Calculated properties

Task: estimate the hybrid DFT (HSE06) result for K3BrCl2 [P-3m1].
Answer: computed bandgap energy 5.80 eV

Q: What does DFT (r2SCAN) give for Ta₂NbC₂ [C2/c]?
A: The computed bandgap energy is 0.00 eV.

Q: What does DFT (r2SCAN) give for LiSnF₅ [C2/c]?
A: The computed bandgap energy is 5.42 eV.

Q: What does DFT (r2SCAN) give for LuCoGa₅ [P4/mmm]?
A: The computed bandgap energy is 0.00 eV.
Experiment gives it a band gap of 0 eV (a metal, no gap).

Q: What does DFT (PBEsol) give for A15 Nb₃Ga [Pm3̄n]?
A: The computed bandgap energy is 0.00 eV.
Measurements on it find a band gap of 0 eV (A15, a metal, no gap).

Task: estimate the hybrid DFT (HSE06) result for KSnSb [P6₃mc].
Answer: computed bandgap energy 0.70 eV
In the lab, it shows a band gap of 0.54 eV (powder, diffuse reflectance).

Q: What does hybrid DFT (HSE06) give for BaAg₂Cl₆ [Immm]?
A: The computed bandgap energy is 0.00 eV.

Task: estimate the r2SCANh result for zinc blende ZnS.
Answer: computed bandgap energy 3.37 eV
As measured, it has a band gap of 3.7 eV (zinc blende).

Q: What does hybrid DFT (HSE06) give for PtGeS [Pca2₁]?
A: The computed bandgap energy is 1.42 eV.

Q: What does hybrid DFT (HSE06) give for sodium silicide [C2/c]?
A: The computed bandgap energy is 1.68 eV.

Q: What does r2SCAN+rVV10 give for YCrB₄ [Pbam] (non-spin-polarized)?
A: The computed bandgap energy is 0.24 eV.
Experimentally, YCrB4 (Pbam) has a band gap of 0.17 eV.

Q: What does DFT (r2SCAN) give for La3AlO6 [Cmc21]?
A: The computed bandgap energy is 4.72 eV.